crystal & space group & system & method & remark & result & lab value \\
\hline
CoIrSi4 & P4/mmm & - & LAK & - & density of states within about 0.2 eV of the Fermi energy 0.292 states/eV per atom & - \\
monoclinic ordered Sn$_{0.25}$Si$_{0.25}$Ge$_{0.5}$ & Cm & - & r2SCAN+D3(BJ) & - & theoretical bandgap 0.00 eV & - \\
hexagonal La2O2S & P-3m1 & +2.4% biaxial strain in the (11-20) plane & optB88-vdW & doubtful: the differences between the cells may be largely numerical noise or rounding; without LO-TO splitting & maximum zone-center phonon frequency (no LO-TO splitting) 403 cm-1 & - \\
orthorhombic Rh$_{2}$NiCu$_{2}$ & Immm & - & TPSS & - & density of states within about 0.2 eV of the Fermi energy 1.325 states/eV per atom & - \\
PtSi & P63mc & - & MS2 & doubtful: it includes the strain energy of another functional's geometry & relative energy vs. the Pnma polymorph 432.7 meV per atom & - \\
Na & P63/mmc & - & GGA-PBE & - & volume per atom 37.1 Å3/atom & volume 37.81 Å³/atom (5 K, diffraction) \\
monoclinic HfZrTi$_{2}$S$_{8}$ & C2/m & - & PET-OMAD-S (machine-learned potential) & - & volume per atom 20.4 Å3/atom & - \\
trigonal Sn$_{2}$CGe & P3m1 & - & vdW-DF & - & formation energy per atom 0.63 eV atom⁻¹ & - \\
matlockite-type SrFCl & P4/nmm & +3% uniaxial deformation along [100] & LDA & doubtful & m$_{h}$* (harmonic average over directions) 1.399 m_e & - \\
Cu3Ti-type Cu$_{3}$Sn & - & +2.4% biaxial strain parallel to (001) & r2SCAN+rVV10 & - & density of states within about 0.2 eV of the Fermi energy 0.238 states/eV per atom; ΔE vs. the undeformed cell 6.654 meV per atom; mean in-plane stress σ$_{∥}$ (positive = tensile) 3.183 GPa & - \\
tetragonal Ni$_{4}$MnAg$_{3}$ & I4/mmm & - & WC & - & net spin moment 0.66 μB/atom & - \\
monoclinic In$_{4}$P$_{2}$AsSb & Cm & - & PET-MAD-S 1.6 (machine-learned potential) & - & Hill-averaged shear modulus G$_{H}$ 25.12 GPa; Young's modulus (Voigt–Reuss–Hill average) 65.52 GPa; Voigt-Reuss-Hill Poisson ratio ν$_{VRH}$ 0.304; estimated Vickers hardness (empirical correlation) 3.793 GPa; polycrystalline longitudinal sound velocity 4.132 km/s; polycrystalline transverse sound velocity 2.193 km/s & - \\
monoclinic BaFeRhSi$_{9}$ & C2/c & - & GGA-PBE & - & volume per atom 16.9 Å3/atom & - \\
monoclinic ZrNb$_{5}$C$_{6}$ & C2/m & - & r²SCAN & - & formation energy per atom -0.77 eV atom⁻¹ & - \\
TaWTe$_{4}$ & - & two-dimensional crystal & GGA-PBE & - & density of states within about 0.2 eV of the Fermi energy 0.658 states/eV per atom & - \\
tetragonal BeO & P4$_{2}$/mnm & - & GGA-PBE & - & unit-cell edge length a 4.642 Å; lattice parameter c 2.701 Å; crystallographic density D$_{x}$ 2.854 g/cc; average nearest-neighbor distance 1.627 Å; min. NN distance for Be 1.627 Å & a = 4.75, c = 2.74 Å (β, high-temperature phase, prepared at 2100 C, X-ray diffraction), density 2.69 g/cm³ (beta, tetragonal) \\
Li3OCl & Pm-3m & - & GGA-PBEsol & - & volume per atom 11.3 Å3/atom & - \\
trigonal ordered GaP$_{0.5}$As$_{0.5}$ & P3m1 & - & PBE+D3 & without LO-TO splitting & maximum zone-center phonon frequency (no LO-TO splitting) 351 cm-1 & - \\
monoclinic AlTaN$_{2}$O & C2/m & - & GGA-PBE & - & theoretical bandgap 1.34 eV & - \\
Ge3Sn3N8 & Pm & - & r²SCAN & - & effective mass of electrons 0.18 m_e & - \\
trigonal TiSnSe$_{4}$ & P3m1 & ordered, space group P3m1, 50% unlike pairs & GGA-PBEsol & doubtful: it includes the strain energy of another functional's geometry & total energy minus that of the P3m1 configuration in which 0% of pairs are unlike 18.72 meV per atom & - \\
trigonal SnSi$_{5}$C$_{6}$ & P3m1 & - & GFN1-xTB (tight binding) & - & m$_{h}$* (harmonic average over directions) 1.193 m_e & - \\
tetragonal In$_{3}$GaAl$_{2}$Sb$_{6}$ & P-4m2 & +1% biaxial strain parallel to (001) & GGA-PBEsol & - & min. optical phonon freq. at Γ (imag. as negative) 34.43 cm-1 & - \\
hexagonal Gd$_{3}$Co$_{2}$B$_{6}$ & P6$_{3}$/m & - & PBE+U & - & maximum spin magnetic moment on a single atom 6.910 μB & - \\